First-principles data

We ran DFT-PBEsol on Pb2Cd6Se7S (Cm) and found that its E_form is -0.48 eV/atom.
When alpha-OPb (+2% [100] uniaxial strain, lateral dimensions fixed) is calculated with DFT-HSE06, the theoretical energy band gap is 2.03 eV. In experiments on unstrained OPb (tetragonal alpha-OPb, P4/nmm), the band gap is 1.9 eV (optical measurement).
We ran DFT-PBEsol on Ga4AlBAs4Sb2 (Cm) and found that its reciprocal of the direction-averaged inverse hole effective mass is 0.089 m0.
When NiSn2U (P4/nmm, no. 129) is calculated with PET-OMat-S (machine-learned potential) (remark: not the ground state), the bulk modulus K is 80 GPa.
We ran DFT-PBEsol on Ge2OF2 (P42/nmc) and found that its density ρ is 4.372 g/cm^3, its average nearest-neighbor distance ⟨dNN⟩ is 1.961 angstrom, its lattice parameter a is 7.340 angstrom, its cell parameter along the c axis is 5.620 angstrom and its avg. NN distance at the Ge site (6 neighbors) is 2.336 angstrom.
When Rb5RhTeO2 (P4/mmm) is calculated with BEEF-vdW (remark: doubtful), the reciprocal of the direction-averaged inverse hole effective mass is 4.263 m0.
When Si3U (Pm-3m, no. 221) ((001) in-plane biaxial strain of +1.5%) is calculated with DFT-r2SCAN, the D(E) averaged from about 0.2 eV below to about 0.2 eV above EF is 0.704 states/eV per atom, the Fermi-surface average of vF is 4.381 10⁵ m/s, the energy difference ΔE with respect to the unstrained lattice is 6.105 meV atom⁻¹ and the ⟨σ∥⟩ (tension positive) is 3.824 GPa.
We ran DFT-HSE06 on Ge2Pd2Y (P4/nmm, no. 129) and found that its mean atomic volume is 18.3 Å3/atom.
We ran DFT-HSE06 on Hg3S2Te3Zn2 (Imm2, no. 44) and found that its theoretical energy band gap is 0.62 eV.
When a freestanding sheet of Mo2ReS8W (+1% uniaxial strain along the shortest lattice vector) is calculated with DFT-r2SCAN, the work function φ is 4.25 eV.
We ran DFT-r2SCAN on Co2Ga2La (P4/nmm, no. 129) and found that its D(E) averaged from about 0.2 eV below to about 0.2 eV above EF is 0.619 states/eV per atom.
When Ti4CrMoPt2 (P4/mmm) (on the lattice of Ti4CrMoCo2) is calculated with MS-B86bl (remark: doubtful: the cells may be in different spin or electronic states, so their differences needn't come from the stated change), the D(E) averaged from about 0.2 eV below to about 0.2 eV above EF is 0.625 states/eV per atom.
We ran r2SCAN+rVV10 on pyrite-type N2Si (remark: doubtful) and found that its reciprocal of the direction-averaged inverse hole effective mass is 0.705 m0.
We ran MACE-MPA-0 (machine-learned potential) on BiCu2NdO2Se2 (P4mm, no. 99) and found that its lowest zone-centre optic mode frequency (negative when imaginary) is 40.47 1/cm.
We ran DFT-HSE06 on AlBiO3 (C2/m) (+2% biaxial strain in the (001) plane, other dimensions held) and found that its theoretical smallest direct gap is 4.199 eV and its median energy of optical transitions is 7.811 eV.
We ran DFT-HSE06 on BaMgAg5P2 (P4/mmm) (remark: doubtful) and found that its D(E) averaged from about 0.2 eV below to about 0.2 eV above EF is 0.194 states/eV per atom.